First-principles data

crystal & space group & system & method & result & measured \\
\hline
CrB-type yttrium monosilicide & - & -3% uniaxial strain along [010] & DFT (PBEsol) & lowest optical phonon at the zone centre (negative if imaginary) 156.8 cm⁻¹ & - \\
ordered W0.4Mo0.6 & I4/mmm & - & SevenNet-0 (machine-learned potential) & lowest optical phonon at the zone centre (negative if imaginary) 62.97 cm⁻¹ & - \\
IrRhPt10 & C2/m & +4.5% biaxial strain in the (001) plane, other dimensions held & PET-MAD-S 1.6 (machine-learned potential) & lowest optical phonon at the zone centre (negative if imaginary) 62.94 cm⁻¹ & - \\
tetragonal CHN & - & at 4.5 GPa & vdW-DF-C09 & lowest optical phonon at the zone centre (negative if imaginary) 323.7 cm⁻¹ & - \\
SbSO & I4/mmm & - & r2SCAN meta-GGA & lowest optical phonon at the zone centre (negative if imaginary) -109.0 cm⁻¹ & - \\
In5N4P & R3m & -0.75% uniaxial strain along [0001] & r2SCAN meta-GGA & lowest optical phonon at the zone centre (negative if imaginary) 38.73 cm⁻¹ & - \\
perovskite gadolinium scandium oxide & - & -3% uniaxial strain along [001] & HSE06 hybrid DFT & lowest optical phonon at the zone centre (negative if imaginary) 87.97 cm⁻¹ & - \\
CsLuS2 & R-3m & - & r2SCAN meta-GGA & lowest optical phonon at the zone centre (negative if imaginary) 51.39 cm⁻¹ & - \\
Sc2NbGaC & P4/mmm & - & WC & lowest optical phonon at the zone centre (negative if imaginary) 111.9 cm⁻¹ & - \\
SrCaSbI & R3m & - & DFT (PBEsol) & lowest optical phonon at the zone centre (negative if imaginary) 52.55 cm⁻¹; mean electronic relative permittivity 7.044; mean lattice thermal conductivity at 300 K 0.828 W/(m K); lattice thermal conductivity across the c axis at 300 K 0.875 W/(m K); lattice thermal conductivity along the c axis at 300 K 0.732 W/(m K); mean lattice thermal conductivity at 300 K with a single isotope of each element 0.830 W/(m K) & - \\
Zr2Pt2S2Te5Se & Cm & - & r2SCAN meta-GGA & lowest optical phonon at the zone centre (negative if imaginary) 52.29 cm⁻¹ & - \\
GeS2 & Ibam & on the lattice of SiS2 & PET-OMAD-S+D3(BJ) (machine-learned potential) & lowest optical phonon at the zone centre (negative if imaginary) 84.50 cm⁻¹ & - \\
ordered In0.5Al0.5P & P-4m2 & +1.5% biaxial strain in the (100) plane & r2SCAN meta-GGA & lowest optical phonon at the zone centre (negative if imaginary) 64.74 cm⁻¹; mean electronic relative permittivity 8.448; long-wavelength refractive index (mean over directions) 2.906 & In0.5Al0.5P (alloy, F-43m): refractive index = 2.9251 (film, at 1735.21 nm, spectroscopic ellipsometry at 1.735 µm) \\
ZnS & P3m1 & +1.8% shear strain between [0001] and [1-100] & DFT (PBEsol) & lowest optical phonon at the zone centre (negative if imaginary) 32.98 cm⁻¹; mean electronic relative permittivity 6.062; long-wavelength refractive index (mean over directions) 2.462 & unstrained ZnS (phase not stated): refractive index = 2.37 (bulk value); unstrained ZnS (sphalerite, F-43m): electronic permittivity = 5.2 \\
Rb2NaCdF6 & Fm-3m & - & r2SCAN meta-GGA & lowest optical phonon at the zone centre (negative if imaginary) 41.17 cm⁻¹ & - \\
CaPbF6 & Fm-3m & at 6 GPa & r2SCAN meta-GGA & lowest optical phonon at the zone centre (negative if imaginary) -97.21 cm⁻¹; mean electronic relative permittivity 2.005; long-wavelength refractive index (mean over directions) 1.416; birefringence (extraordinary less ordinary index) 0.000 & - \\